DFT results

Ti2Ta2NbVC6 in Amm2 by SevenNet-0 (machine-learned potential) → volume 10.6 Å³ per atom
LaS3Sc2 in No. 71 by DFT (PBEsol) → volume 19.6 Å³ per atom
BiHf2Pb2Sr2 in No. 9 by DFT (PBE) → volume 30.8 Å³ per atom
MoW3 in No. 65 by EAM (force field) → volume 15.8 Å³ per atom
As2Ga2InSb in No. 5 by r2SCAN meta-GGA → volume 26.6 Å³ per atom
chalcopyrite silver gallium selenide by r2SCAN meta-GGA → volume 24.9 Å³ per atom [experimental value: volume 24.26 Å³/atom (diffraction)]
GeO4Si in No. 4 by DFT (PBE) → volume 16.0 Å³ per atom
ellisite (AsS3Tl3) by PET-MAD-S 1.6 (machine-learned potential) → volume 27.8 Å³ per atom [experimental value: volume 26.41 Å³/atom (diffraction)]
Ni2InBi in Pmn21 by SevenNet-l3i5 (machine-learned potential) → volume 17.7 Å³ per atom
L10 AgAu in No. 123 by SCAN → volume 16.9 Å³ per atom
tetragonal strontium titanate in No. 140 by rigid-ion Morse (force field) (remark: doubtful) → volume 12.1 Å³ per atom [experimental value: volume 11.84 Å³/atom (diffraction)]
CsF6GeRb in No. 216 by PBE+D3(BJ) → volume 19.6 Å³ per atom
Ge2STe in Cm by PET-OMat-S (machine-learned potential) → volume 25.0 Å³ per atom
Sr-122 in No. 139 by MACE-MPA-0 (machine-learned potential) → volume 18.0 Å³ per atom [experimental value: volume 19.04 Å³/atom (diffraction)]
NaLiNb2O6 in R3 by PET-OMAD-S (machine-learned potential) → volume 11.4 Å³ per atom
GaAlBiAs in I212121 by DFT (PBEsol) → volume 27.0 Å³ per atom
xenotime yttrium phosphate by DFT (PBEsol) → volume 11.9 Å³ per atom [experimental value: volume 11.90 Å³/atom (diffraction)]
MoS2Se2W in No. 8 by PBE+D3(BJ) → volume 18.6 Å³ per atom
HfO13Pb4Sb2Sn in No. 8 by DFT (PBEsol) → volume 14.3 Å³ per atom
GeLi6Pt6SnZn2 in No. 42 by DFT-LDA → volume 13.9 Å³ per atom
Hf2TiSiO8 in I-4m2 by DFT-LDA → volume 11.1 Å³ per atom
beta-Sn3N4 in P63/m by DFT (PBEsol) → volume 16.6 Å³ per atom
monoclinic sodium nickel oxide by PET-OMat-S (machine-learned potential) → volume 10.2 Å³ per atom [experimental value: volume 9.98 Å³/atom (diffraction)]
STeZn2 in No. 115 by DFT-LDA → volume 22.4 Å³ per atom